Simulation summary

compound & space group & case & expt. & functional & remark & atomic volume [A^3/atom] \\
\hline
AlB5N6 & Cm, No. 8 & -3.6% (100) biaxial strain & - & GFN1-xTB (tight binding) & - & 6.4 \\
SrBaZr2O6 & P4/mmm & - & - & DFT (LDA) & - & 14.1 \\
CuPt-ordered Ga0.5Al0.5As & - & - & - & DFT-PBEsol & - & 22.8 \\
PbGeO2 & P4/nmm, No. 129 & - & - & DFT (LDA) & - & 16.1 \\
w-AlN & - & under an applied pressure of 9 GPa & AlN (P63mc) at ambient pressure: volume 10.43 Å³/atom (diffraction) & r2SCAN+D4 & - & 9.9 \\
CoPdNi2Si8 & Cm, No. 8 & -0.8% (010) biaxial strain & - & DFT-PBEsol & - & 13.4 \\
SrTiO3 & Imma, No. 74 & -0.5% [100] uniaxial strain & unstrained SrTiO3 (Pm-3m): volume 11.91 Å³/atom (diffraction) & rigid-ion Morse (force field) & doubtful & 12.0 \\
4H-Ge & - & initial space group P63/mmc & Ge (Fd-3m): volume 22.64 Å³/atom (298 K, diffraction) & DFT-r2SCAN & - & 22.9 \\
Sn3Ge4Si5 & P3m1, No. 156 & - & - & GFN1-xTB (tight binding) & - & 25.3 \\
R-phase BiFeO3 & - & +1.2% (0001) biaxial strain & unstrained BiFeO3 (R3c): volume 12.46 Å³/atom (298 K, diffraction) & PET-OMat-S (machine-learned potential) & - & 13.1 \\
Li4MnCo3O8 & C2/m, No. 12 & - & - & PET-OMat-S (machine-learned potential) & - & 8.5 \\
ZrMo3Te8 & Pm, No. 6 & - & - & rVV10 & - & 27.2 \\
Sn2Zn2S3Se & P3m1 & - & - & DFT-PBEsol & - & 25.9 \\
NaVO2 & C2/m, No. 12 & +0.8% (100) biaxial strain & - & DFT-PBEsol & - & 10.1 \\
LiPb & Fd-3m, No. 227 & - & LiPb (R-3m): volume 22.21 Å³/atom (diffraction) & DFT-PBE & - & 25.8 \\
Co2Pd & P-3m1 & - & - & PET-OMat-S (machine-learned potential) & - & 12.6 \\
bcc Au & - & - & Au (Fm-3m): volume 16.88 Å³/atom (293 K, diffraction) & LAK & - & 19.3 \\
ordered In0.5Al0.5Te & R-3m, No. 166 & - & - & DFT-r2SCAN & - & 28.7 \\
Li & Im-3m, No. 229 & - & volume 21.05 Å³/atom (20 K, diffraction) & DFT-r2SCAN & - & 21.1 \\
Sr2NbTiO6 & P4/mmm & at 12 GPa & - & DFT-PBE & - & 12.2 \\
PdNiTe4 & P2/m, No. 10 & - & - & vdW-DF-C09 & - & 23.5 \\
Ga2Pb & Fd-3m, No. 227 & - & - & DFT-PBE & - & 23.4 \\
Ni2In-type BaH2 & - & - & BaH2 (Pnma): volume 18.54 Å³/atom (diffraction) & DFT-r2SCAN & - & 17.0 \\
Ca4Nb2O9 & P-3m1, No. 164 & - & - & SevenNet-l3i5 (machine-learned potential) & - & 14.7 \\
orthorhombic perovskite KNbO3 & - & starting from the Amm2 structure & volume 12.94 Å³/atom (diffraction) & DFT-PBEsol & - & 12.8 \\
CdSc2SnO6 & P-6m2 & at 9 GPa & - & DFT (LDA) & - & 12.1 \\
Ti4CN & I-4m2, No. 119 & -0.5% (001) biaxial strain & - & DFT-PBEsol & - & 12.6 \\
ordered GaTe0.5Se0.5 & Fmmm, No. 69 & - & - & DFT-PBE & - & 26.6 \\
PtNi3Ge4 & Pm, No. 6 & +2.25% (100) biaxial strain & - & DFT-PBEsol & - & 14.2 \\
GeTaCSn & P3m1, No. 156 & under an applied pressure of 3 GPa & - & PET-MAD-S 1.6 (machine-learned potential) & - & 18.3 \\
Ba2ZrS4 & I4/mmm, No. 139 & +0.5% (001) biaxial strain & - & DFT-PBEsol & - & 27.4 \\
C & R-3m & - & C (Fd-3m): volume 5.67 Å³/atom (313 K, diffraction) & DFT (LDA) & - & 8.9 \\